[PW91] AlGaP2 [P-4m2]: V/N = 21.0 A^3/atom
[PBEsol] β-BeO, (001) face, 4.0 Å thick layer: electron affinity = 1.96 eV; vs experiment: BeO (P63mc): electron affinity = 1.5 eV
[PBE] SiGe [P-6m2], substitutional Bi on the Ge site, +0.8% biaxial strain in the (0001) plane, 1/18 doping (remark: doubtful: it includes the strain energy of another functional's geometry): substitution energy = 1.53 eV
[PBE] Sc2GaAlN4 [P3m1], (11-20) surface, 8.3 Å film: E_vac − E_VBM = 4.17 eV
[PBEsol] In2CTe [R3m], (11-20) face, 5.9 Å thick layer: nearest-neighbor distance averaged over all atoms = 2.328 Å, film thickness (nucleus to nucleus) = 4.729 Å, shortest nearest-neighbor distance = 2.116 Å
[HSEsol] Ti3ZrO8 [Cmmm]: theoretical maximum bandgap in the neighbourhood of the Fermi energy = 3.419 eV, theoretical energy of the lowest unoccupied state relative to the highest occupied state = 3.419 eV
[revPBE] Ca3BN3 [P4/mmm], (110) face, 12.6 Å thick layer (remark: doubtful: it includes the strain energy of another functional's geometry): specific surface energy = 0.56 J m⁻²
[PBEsol] C40 NbSi2 [P6422], (0001) surface, 6.6 Å film: specific surface energy = 2.51 J m⁻²
[PBEsol] rock-salt CaTe, neutral Ca-site vacancy, supercell size: 32 atoms: mean radial displacement of the defect's first coordination shell (positive outward) = 0.022 Å, greatest distance moved by any host atom = 0.046 Å
[PBE] diamond cubic Si, (111) face, H-terminated 18.9 Å slab: theoretical smallest direct gap = 1.567 eV; vs experiment: bulk Si (diamond, Fd-3m): smallest direct gap = 3.4 eV (approximate)
[PET-OMat-S (machine-learned potential)] Fe2CoNi [Pmmm], (110) surface, 8.2 Å film: specific surface energy = 2.11 J m⁻²
[r2SCAN] rhombohedral Sb [R-3m]: V/N = 31.5 A^3/atom; vs experiment: volume = 29.99 Å³/atom (78 K, diffraction)
[MACE-MPA-0 (machine-learned potential)] MgGeSn2O6 [R3]: ΔHf = -1.80 eV atom⁻¹
[r2SCAN] Rb3CsF4 [Pm-3m]: ΔHf = -2.86 eV atom⁻¹
[r2SCAN] half-Heusler BiPtY: ΔHf = -1.18 eV atom⁻¹
[PBE] spinel Ga2ZnO4, neutral Zn-site vacancy, supercell size: 28 atoms: mean radial displacement of the defect's first coordination shell (positive outward) = 0.121 Å, greatest distance moved by any host atom = 0.126 Å
[LDA] InY2N3 [I4/mmm], neutral native In interstitial, 30 atoms per supercell, pure elements as reference (remark: doubtful: it includes the strain energy of another functional's geometry): formation energy = 6.45 eV
[MACE-MPA-0+D3(BJ) (machine-learned potential)] AlGaO3 [R-3], neutral Ga-site vacancy, 40 atoms per supercell, pure elements as reference: formation energy = 9.38 eV
[PBE] GeSiCSn [P3m1], (11-20) face, 7.4 Å thick layer: E_vac − E_VBM = 4.64 eV
[PBE] WTaSe4, neutral W-site vacancy in a sheet, supercell size: 36 atoms: density of states within about 0.4 eV of the Fermi energy = 0.499 states/eV per atom
[rSCAN] HgCdTe2 [R3m], (11-20) face, 7.1 Å thick layer (remark: doubtful: it includes the strain energy of another functional's geometry): specific surface energy = 0.22 J m⁻²
[PBEsol] Ga4InP3As2 [Cm], (010) face, 5.9 Å thick layer: electron affinity = 4.90 eV
[PBEsol] TiSiO4 [Cmmm] (remark: doubtful): average high-frequency dielectric constant = 5.715, zero-frequency electronic refractive index (directional average) = 2.391
[LDA] Sn2Pb3GeP6 [P31m]: V/N = 28.0 A^3/atom